First-principles data

When WVS3Te (space group P3m1, #156) (with the lattice vectors of WMoS3Te) is calculated with PBE+D3(BJ), the net magnetic moment μ is 0.13 Bohr magnetons per atom.
We ran DFT (PBE) on ordered Mg0.5Cd0.5Te (space group R3m, #160) and found that its a-axis length is 4.646 Å, its cell length c is 45.40 Å, its density is 4.602 g/cm3 and its mean distance to the closest neighbouring atom is 2.834 Å.
We ran PET-OMAD-S (machine-learned potential) on Pb6SnS7 (space group R-3, #148) (remark: without LO-TO splitting) and found that its top zone-centre optical mode is 206 cm^-1.
When Pb10S9Se (space group C2/m) (+4.5% uniaxial strain along [001]) is calculated with DFT (PBEsol), the average volume per atom is 26.4 Å3/atom.
We ran DFT (PBE) on SnSi2CGe2 (space group Cm, #8) and found that its E_f is 0.30 eV per atom.
We ran PET-OMat-S (machine-learned potential) on Ti2ZnSn (space group Pmmm, #47) and found that its Voigt–Reuss–Hill shear modulus is 51.87 GPa, its isotropic Young's modulus in the Voigt–Reuss–Hill (VRH) scheme is 133.2 GPa, its Poisson's ratio (Hill) is 0.285, its v_L (polycrystal) is 5.091 km s⁻¹, its v_t (polycrystal) is 2.793 km s⁻¹ and its elastic Debye temperature θ_D is 357.3 K.
We ran DFT (PBE) on HfZrO4 (space group Pc) and found that its shortest interatomic distance involving Zr is 2.047 Å.
We ran PET-MAD-S 1.6 (machine-learned potential) on LaPdAl3 (space group I4mm, #107) (remark: without LO-TO splitting) and found that its top zone-centre optical mode is 302 cm^-1.
When HfLiTeSe (space group R3m, #160) (8 GPa) is calculated with revPBE, the density of states within about 0.2 eV of the Fermi energy is 0.374 states/eV per atom and the mean Fermi velocity ⟨v_F⟩ is 5.575 10⁵ m/s.
When ordered Ru2Ge0.5Si0.5 (space group P-6m2, #187) is calculated with DFT-LDA, the net magnetic moment μ is 0.00 Bohr magnetons per atom.
We ran rev-vdW-DF2 on cubic SrTiO3 (ε_[111] = +0.5%, uniaxial) (remark: without LO-TO splitting) and found that its top zone-centre optical mode is 509 cm^-1. Experimentally, unstrained SrTiO3 (cubic perovskite, Pm-3m) has a highest zone-centre phonon of 544 cm⁻¹ (single crystal, 300 K, infrared ellipsometry).
When Mn4Ag3O8 (space group Pmmn, #59) is calculated with PBE+U, the net magnetic moment μ is 1.00 Bohr magnetons per atom.
We ran DFT (PBE) on Sc2AlN3 (space group P-3m1, #164) (remark: doubtful: it includes the strain energy of another functional's geometry) and found that its E_f is -1.60 eV per atom.
When Be12Pt (space group I4/mmm) (+0.75% uniaxial strain along [001]) is calculated with CHGNet 0.3.0 (machine-learned potential), the lowest zone-center optical phonon frequency (negative if imaginary) is 44.00 cm^-1.
We ran optB88-vdW on Na4SiCS6 (space group C2, #5) (remark: doubtful) and found that its hole eff. mass (directional harmonic avg.) is 1.627 m_0.
We ran DFT (PBEsol) on Mg2Cd2SeTe3 (space group Cm, #8) (+1.6% axial strain along [001] at fixed cross-section) and found that its strain-induced change in total energy is 1.238 meV atom⁻¹ and its axial stress under uniaxial loading (tensile positive) is 0.905 GPa.